Computed values

At the r²SCAN level, Tm2Ag4Zn3 (Fmmm) (remark: 4f moments left out) shows a net spin moment of 0.00 μ_B/atom.
According to r2SCAN+rVV10, HgPO3Cl (P21) has a frequency of the highest optical mode at q = 0 neglecting LO–TO splitting of 1255 cm⁻¹, a frequency of the most intense Raman mode in the 120–400 cm⁻¹ range of 329 cm⁻¹, a Raman scattering efficiency of the strongest peak in the 120–400 cm⁻¹ range of 166.9 10⁻⁹ per cm and steradian, a Raman efficiency summed over all non-longitudinal modes between 120 and 400 cm⁻¹ of 556.6 10⁻⁹ per cm and steradian and a fraction of the full spectrum's integrated Raman intensity due to the strongest line from 120 to 400 cm⁻¹ of 21 %.
According to a learned potential, Reuss's bound at 300 K, on a structure that the potential relaxed and DFT didn't, Ca4ScRh6P6 (Im-3m) has a MLFF Reuss bound on the bulk modulus at room temperature of 128.9 GPa.
At the HSE06+D3 level, SnICl (Pnma) shows an E_form of -0.86 eV atom⁻¹.
At the r²SCAN level, α-NbO(PO4) (remark: without LO-TO splitting) shows a highest Γ-point phonon frequency of 1171 cm⁻¹.
At the r2SCAN, for the best-conducting or the mean polarisation level, Li6NiZn2Si3 (Cc) shows an E_pl of the lowest plasmon mode (best-conducting or average polarization) of 1.76 eV.
According to HSE, CsK2Au3Bi2 (R-3m) has a computed band gap of 1.20 eV.
According to r²SCAN, ZrCoP (Pnma) has a current spin polarisation (positive for majority spin) of 0.0 %, a minimum plasma frequency over all directions of 0.81 eV, a largest principal plasma frequency of 1.16 eV, a resistivity–mean free path product of 123.8 10⁻¹⁶ Ω m², a resistivity × electron MFP, best axis of 91.7 10⁻¹⁶ Ω m² and a (ρλ)_max (worst axis) of 181.8 10⁻¹⁶ Ω m².
According to r²SCAN, RhAl5 (I4/mcm) has an E_form of -0.46 eV atom⁻¹.
According to HSE, PdPtCl6 (P-1) has a computed band gap of 1.25 eV.
According to r2SCAN+rVV10, Pt3Pb2Te2 (Pmmn) has a cell volume per atom of 24.4 Å^3/atom.
At the r²SCAN level, Ra2BaI3F3 (Pmmn) shows an ε(0) of 9.2.
According to isotropic Eliashberg theory in r2SCAN, LaDyAl4 (F-43m) has a superconducting T_c within the isotropic approximation to Eliashberg theory of 11.6 K.
According to r2SCAN+rVV10, Na4BaTe2 (Pm) has a computed band gap of 0.00 eV.
At the HSE level, WOTeCl6 (C2) shows a computed minimum direct energy gap of 0.86 eV.
At the r²SCAN level, Ba3Cu2Sc2O5S2 (I4/mmm) shows a computed band gap of 2.02 eV. Experiment gives Ba3Cu2Sc2O5S2 (I4/mmm) a band gap of 3.27 eV (powder, diffuse reflectance).
According to r2SCAN+rVV10, Ba2Ge2Se5 (Pnma) has a computed minimum direct energy gap of 1.64 eV.
According to r²SCAN, ThNBr (P4/nmm) has an electronic dielectric constant of 5.80.
At the r2SCAN+D4 level, chalcopyrite CdGeAs2 shows a density of 5.57 g/cm3 and an energy relative to competing phases of -18 meV/atom. As measured, it has a density of 5.6 g/cm³ (chalcopyrite, pycnometric).
At the r2SCAN+rVV10 level, KH3TeO4 (Pna21) shows a net spin moment of 0.00 μ_B/atom.
At the r²SCAN level, Sr3Cu2S2F4 (R-3m) shows a computed band gap of 1.79 eV.
According to r²SCAN, Pa4Co4InSn3 (P-43m) has a cell volume per atom of 21.2 Å^3/atom.
According to r²SCAN, TbAsO4 (I41/amd) has a cell volume per atom of 13.2 Å^3/atom. As measured, it has a volume of 13.33 Å³/atom (diffraction).
At the GGA-PBEsol level, SbSeS (R3m) shows a density of 5.39 g/cm3 and an electronic DOS g(E_F) of 0.43 per eV per atom.